hexagonal La2O2S (under biaxial strain of +1.2% in the (10-10) plane) was studied in GGA-PBEsol, where its calculated band gap equals 2.88 eV.

rocksalt HfN (Fm-3m) (at 8 GPa) was studied in GGA-PBE, where its density of states within about 0.2 eV of the Fermi level equals 0.303 states/eV per atom and its mean Fermi velocity equals 10.91 10⁵ m/s.

An isolated sheet of MnCuSSe was studied in DFT-LDA (remark: not the ground state; doubtful), where its work function equals 5.05 eV.

Within r²SCAN, tetragonal barium aluminum hafnium oxide (BaAl2HfO6) (I-42m) is found to have a calculated band gap of 3.89 eV.

zincblende GaAs ([110]–[001] shear strain: +1.5%) was studied in GFN1-xTB (tight binding), where its lowest optical phonon at the zone centre (negative if imaginary) equals 209.7 cm⁻¹.

CsCl-type ScAg was studied in PW91, where its density of states within about 0.2 eV of the Fermi level equals 0.847 states/eV per atom and its mean Fermi velocity equals 4.367 10⁵ m/s.

Within HSE06@PBE, monoclinic lithium niobium oxide (LiNbO3) (C2/m) is found to have a calculated band gap of 5.61 eV. Experimentally, LiNbO3 (R3c) has an optical gap of 3.8 eV (single crystal, approximate, absorption edge at 330 nm).

Within rev-vdW-DF2, monoclinic Ga3AlB2N6 (Cm) is found to have a volume of 10.2 Å³/atom.

rhombohedral GeS (R3m) (under biaxial strain of -1.5% in the (0001) plane) was studied in RPBE (remark: doubtful: it relaxed to a cell whose proportions differ from the given one's by over 8%), where its lowest optical phonon at the zone centre (negative if imaginary) equals 154.3 cm⁻¹.

Within GGA-PBEsol, trigonal InGaPAs (P3m1) (at 3 GPa) (remark: doubtful: the gap is so narrow that the bands may be crossed or inverted) is found to have a calculated band gap of 0.02 eV.

α-CTa2 was studied in r²SCAN (remark: without LO-TO splitting), where its highest zone-center phonon frequency equals 650 cm-1.

orthorhombic Pb2SnGeS6 (Amm2) was studied in MACE-MPA-0 (machine-learned potential) (remark: doubtful: it relaxed to a cell whose proportions differ from the given one's by over 8%), where its volume equals 31.6 Å³/atom.

monoclinic indium gallium aluminum nitride (In2GaAlN4) (P21) ([100]–[010] shear strain: +3%) was studied in HSE, where its calculated band gap equals 1.91 eV.

Within Stillinger-Weber (force field), zincblende CdS (F-43m) (at 3 GPa) is found to have an enthalpy relative to the wurtzite structure of 0.000 meV/atom.

Within GGA-PBEsol, tetragonal Ca5OSe4 (I4/mmm) is found to have a volume of 23.3 Å³/atom.

Within GGA-PBEsol, Ba3TaTi2O9 (P4/mmm) (+2% biaxial strain in the (001) plane) is found to have a density of states within about 0.4 eV of the Fermi level of 0.191 states/eV per atom, an energy relative to the unstrained cell of 11.00 meV/atom and a mean in-plane stress, positive in tension of 6.852 GPa.

MoSSe (P3m1) (+1.5% biaxial strain in the (0001) plane, other dimensions held) was studied in HSE06@PBE, where its calculated band gap equals 0.81 eV. Experimentally, MoSSe (P3m1) has a band gap of 1.96 eV (film, 1 layer, 13 K, scanning tunnelling spectroscopy).

Within GGA-PBEsol, orthorhombic SnPbZrHfO6 (Imm2) is found to have a formation energy of -2.58 eV/atom.

hexagonal Co5Cu3 intermetallic (P-6m2) was studied in GGA-PBE, where its volume equals 11.3 Å³/atom.

hexagonal TaMn2 intermetallic (P63/mmc) was studied in GGA-PBEsol, where its density of states within about 0.4 eV of the Fermi level equals 1.407 states/eV per atom, its spin polarisation near the Fermi level equals 0.07 % and its largest spin moment on one atom equals 0.235 μB.

monoclinic SnGeSiSe6 (P2) (under biaxial strain of -0.8% in the (100) plane) was studied in MACE-MPA-0 (machine-learned potential), where its volume equals 37.9 Å³/atom.

Within r²SCAN+SOC, TiWAl6 (P4/mmm) is found to have a formation energy of -0.31 eV/atom.

monoclinic NaLiTaNbO6 (C2) (uniaxial ε_[001] = -1.5%, ε_⊥ = 0) was studied in HSE06@PBE, where its calculated smallest direct gap equals 5.933 eV.

rhombohedral scandium gallium aluminum oxide (ScGa2AlO6) (R3) (-1% [11-20] uniaxial strain) was studied in MACE-MPA-0 (machine-learned potential), where its volume equals 10.1 Å³/atom.

Within MACE-MPA-0 (machine-learned potential), orthorhombic sodium lanthanum hafnium oxide (NaLaHf2O6) (Amm2) is found to have a volume of 13.9 Å³/atom.

Within GGA-PBE, tetragonal barium zirconium tin oxide (Ba2ZrSnO6) (P4/mmm) is found to have a bulk modulus of 143 GPa.

Within SCAN, tetragonal potassium zirconium molybdenum sulfide (K2ZrMoS6) (P4/mmm) (at 6 GPa) is found to have a volume of 21.8 Å³/atom.

Within GGA-PBEsol, CuPt-ordered InGaSb2 (R3m) (+2% biaxial strain in the (11-20) plane) is found to have a density of states within about 0.2 eV of the Fermi level of 0.035 states/eV per atom, an energy relative to the unstrained cell of 7.145 meV/atom and a mean in-plane stress, positive in tension of 1.767 GPa.

LaNi2Si (R-3m) (+1.12% shear strain between [0001] and [11-20]) was studied in GGA-PBEsol, where its density of states within about 0.2 eV of the Fermi level equals 0.713 states/eV per atom, its mean Fermi velocity equals 4.205 10⁵ m/s, its energy relative to the unstrained cell equals 0.080 meV/atom and its shear stress equals 0.144 GPa.

Within DFT-LDA, tetragonal Cs2Sn2Cl3Br3 (P-4m2) (uniaxial ε_[100] = +3.6%, ε_⊥ = 0) is found to have a calculated band gap of 0.53 eV. Experimentally, unstrained CsSnCl1.5Br1.5 (alloy, Pm-3m) has a band gap of 2.26 eV (diffuse reflectance).

Within DFT-LDA, NiGaAs (F-43m) is found to have a calculated band gap of 0.00 eV.

Within PET-OMAD-S (machine-learned potential), monoclinic aluminum gallium phosphide (AlGa5P6) (Cm) (under biaxial strain of +1% in the (100) plane) is found to have a volume of 20.5 Å³/atom.